trigonal RbHgTlCl6 (P312, no. 149), neutral point defect O_i, 27-atom simulation cell; r2SCAN+D3(BJ)-ATM; calculated maximum gap around the Fermi energy 2.001 eV; calculated gap between the highest occupied and lowest unoccupied levels 2.001 eV
monoclinic Si3Ge2Sn (Cm, no. 8), point defect Bi_Sn (next to 4 Ge), substitution level 1/6; HSE; calculated maximum gap around the Fermi energy 0.415 eV; calculated gap between the highest occupied and lowest unoccupied levels 0.000 eV
trigonal K2IrF6 (P-3m1, no. 164), point defect Cs_K, substitution level 1/6; HSE; calculated maximum gap around the Fermi energy 2.524 eV; calculated gap between the highest occupied and lowest unoccupied levels 1.988 eV; total spin magnetic moment of the cell 3 μ_B; max. atomic spin moment ms 0.797 μ_B
LaTaN2O (Pmc21); HSE; calculated maximum gap around the Fermi energy 2.080 eV; calculated gap between the highest occupied and lowest unoccupied levels 2.080 eV; vs measured: LaTaN2O (perovskite): optical gap = 2.0 eV (powder, 298 K, diffuse reflectance onset)
GaAlAsSb (Cm), Mg substituting for Ga (site 1 of 3), 1 in 9; LDA; calculated maximum gap around the Fermi energy 0.441 eV; calculated gap between the highest occupied and lowest unoccupied levels 0.000 eV
orthorhombic BaMgLa2O5 (Immm, no. 71); HSE; calculated maximum gap around the Fermi energy 3.987 eV; calculated gap between the highest occupied and lowest unoccupied levels 3.987 eV
orthorhombic Cu2CdSiS2Se2 (Fmm2, no. 42); HSE; calculated maximum gap around the Fermi energy 1.888 eV; calculated gap between the highest occupied and lowest unoccupied levels 1.888 eV
LiFeCl4 (I-4), Zn substituting for Li, 1 in 5; GGA-PBEsol; calculated maximum gap around the Fermi energy 1.161 eV; calculated gap between the highest occupied and lowest unoccupied levels 0.000 eV
ZrSn2S4Se2 (C2/m), Te substituting for Se, 1 in 12; HSE06+D3(BJ); calculated maximum gap around the Fermi energy 1.038 eV; calculated gap between the highest occupied and lowest unoccupied levels 1.038 eV
anatase TiO2, point defect As_O, substitution level 1/20; HSE; calculated maximum gap around the Fermi energy 1.621 eV; calculated gap between the highest occupied and lowest unoccupied levels 1.621 eV; total spin magnetic moment of the cell 1 μ_B; max. atomic spin moment ms 0.419 μ_B; vs measured: undoped TiO2 (anatase, I41/amd): band gap = 3.23 eV
monoclinic Pb5SnTe6 (P2/m, no. 10); HSE; calculated maximum gap around the Fermi energy 0.887 eV; calculated gap between the highest occupied and lowest unoccupied levels 0.887 eV
rhombohedral Cd6HgS6Se (R3m, no. 160); HSE; calculated maximum gap around the Fermi energy 1.366 eV; calculated gap between the highest occupied and lowest unoccupied levels 1.366 eV
alpha-NiMoO4; HISS; calculated maximum gap around the Fermi energy 4.998 eV; calculated gap between the highest occupied and lowest unoccupied levels 4.998 eV; max. atomic spin moment ms 1.769 μ_B; vs measured: optical gap = 2.81 eV (powder, UV-Vis diffuse reflectance), ordered moment = 1.45 μB (for Ni, 1.5 K, neutron powder diffraction)
trigonal Mg2HgZn3Te6 (P3m1, no. 156), neutral point defect V_Te (site 3 of 6), 36-atom simulation cell; HISS; calculated maximum gap around the Fermi energy 2.415 eV; calculated gap between the highest occupied and lowest unoccupied levels 2.415 eV
orthorhombic Ca2SnS4 (Ama2, no. 40), neutral point defect Sn_Ca (8-fold site), 28-atom simulation cell; vdW-DF3-opt2; calculated maximum gap around the Fermi energy 2.174 eV; calculated gap between the highest occupied and lowest unoccupied levels 2.174 eV; vs measured: undoped Ca2SnS4 (orthorhombic): band gap = 2.32 eV
tetragonal GeS2 (I-42d, no. 122), point defect Na_Ge, substitution level 1/10; HSE; calculated maximum gap around the Fermi energy 1.637 eV; calculated gap between the highest occupied and lowest unoccupied levels 1.637 eV; total spin magnetic moment of the cell 1 μ_B; max. atomic spin moment ms 0.335 μ_B; vs measured: undoped GeS2 (phase not stated): band gap = 3.4 eV